Crystal, Symmetry, Case, Method, Remark, Result, lab value
Al4Ni, No. 166, -, PBEsol+SOC, -, N(E) within ~0.2 eV of EF 0.373 states/eV per atom, -
InCu7, No. 225, -, DFT-HSE06, -, calculated band-gap energy 0.00 eV, -
InPt2TiSr, No. 119, -, PET-MAD-S 1.6 (machine-learned potential), -, bulk modulus 95 GPa, -
cadmium(II) oxide (CdO), No. 194, -, PET-OMat-S (machine-learned potential), -, atomic volume 16.1 Å³ per atom, CdO (Fm-3m): volume 12.95 Å³/atom (diffraction)
AlCu2Ba, No. 12, -, DFT-HSE06, "doubtful: the k-mesh, or the interpolation on it, may be too coarse", N(E) within ~0.4 eV of EF 0.508 states/eV per atom, -
PbNa2Br4, No. 65, -, DFT (LDA), -, average electronic part of the relative permittivity 3.649; orientationally averaged refractive index in the long-wavelength limit 1.910, -
AgCdPO4, No. 82, -, r2SCAN+D3(BJ), -, formation enthalpy -1.68 eV atom⁻¹, -
Al2CuRh, No. 47, on the lattice of AgCuAl2, DFT-HSE06, -, calculated band-gap energy 0.00 eV, -
PbMg3Zn2Se6, Cm, -, DFT-PBEsol, -, electron effective mass m* 1.46 m₀, -
Cu4SnGeS6, Cm, +3% biaxial strain in the (100) plane, PET-OMat-S (machine-learned potential), -, strain energy per atom 13.99 meV/atom; average of the two in-plane principal stresses (tension taken as positive) 3.683 GPa, -
Cd4MgTe5, R3m, -, LAK, -, calculated minimum direct band gap 1.561 eV, -
RuSr2BO6, No. 225, -, DFT-PBEsol, not the ground state, magnetic moment 0.12 Bohr magnetons per atom, -
ZnPd2MgLa, No. 119, -, DFT-PBEsol, -, product of resistivity and electron mean free path along the c direction 14.98 10⁻¹⁶ Ω m², -
AgMnAlTe3, Cm, -, DFT-r2SCAN, not the ground state, lowest zone-center optical phonon frequency (negative if imaginary) 32.95 1/cm, -
CsVP2, Fd-3m, -, DFT-HSE06, -, νH 0.449, -
IrTaSi2, No. 26, -, DFT-PBEsol, -, elastic Debye temperature θD 312.7 K, -
VNbTa2N4, No. 25, -, PBEsol+DMFT, -, largest long-lived d-shell local moment in the paramagnetic state 0.076 μB; maximum instantaneous local moment of a d shell 1.681 μB; quasi-particle mass in units of the bare band mass 1.122, -
ordered Al0.2Ga0.8N, No. 87, -, OFR2, -, harmonic average of the effective mass of holes over crystal directions 0.570 m₀, -
Sc3InN4, Cmmm, +3% biaxial strain in the (001) plane, DFT-PBEsol, -, strain energy per atom 27.26 meV/atom; average of the two in-plane principal stresses (tension taken as positive) 12.18 GPa, -
PbSnSSe, R-3m, -1% biaxial strain in the (0001) plane, DFT-PBEsol, -, atomic volume 25.7 Å³ per atom, -
Ca3BBiO3, No. 194, -, DFT-r2SCAN, -, calculated density 4.330 g cm⁻³; average nearest-neighbor distance 2.006 Å; unit cell dimension a 5.150 Å; c-axis length 12.96 Å; mean Bi-site bond distance (CN = 8) 3.307 Å, -
ordered InP0.875As0.125, No. 216, -, DFT-r2SCAN, -, calculated density 4.815 g cm⁻³; average nearest-neighbor distance 2.563 Å; unit cell dimension a 11.86 Å; mean In-site bond distance (CN = 4) 2.569 Å, -
half-Heusler IrZrSb, -, -, PET-OMat-S+D3(BJ) (machine-learned potential), -, atomic volume 20.8 Å³ per atom, -
Ga5InB2N8, No. 160, -, MACE-MPA-0 (machine-learned potential), without LO-TO splitting, highest optical phonon frequency at Γ 1087 1/cm, -
FeV2, No. 164, at 7.5 GPa, MACE-MPA-0 (machine-learned potential), -, atomic volume 12.0 Å³ per atom, -
AlIn4PAs4, No. 160, -, DFT-PBEsol, -, formation enthalpy -0.23 eV atom⁻¹, -
gallium(III) nitride (GaN), No. 160, on the lattice of AlN, DFT-HSE06, -, calculated minimum direct band gap 3.720 eV, "unstrained GaN (wurtzite, P63mc): band gap 3.4 eV (at Γ)"
ZrSc2CaO6, No. 146, at 2.5 GPa, DFT-HSE06, -, calculated minimum direct band gap 6.194 eV, -
MoZnS4, No. 13, -, DFT-PBEsol, -, bulk modulus 25 GPa, -
PtN2O2, No. 166, -, DFT (LDA), doubtful: it relaxed to a cell whose proportions differ from the given one's by over 8%; without LO-TO splitting, highest optical phonon frequency at Γ 2288 1/cm, -
Al3Pt2Lu, No. 191, -, PET-OMAD-S (machine-learned potential), without LO-TO splitting, highest optical phonon frequency at Γ 489 1/cm, -
Be2BaSb2, No. 139, -, MACE-MPA-0 (machine-learned potential), doubtful: the cell is unstable against strain in DFT, isotropic shear modulus μ (Hill approximation) 9.96 GPa; E_VRH 28.19 GPa; elastic constant C11 101.9 GPa; elastic constant C12 26.69 GPa; elastic constant C13 45.09 GPa; elastic constant C33 68.43 GPa, -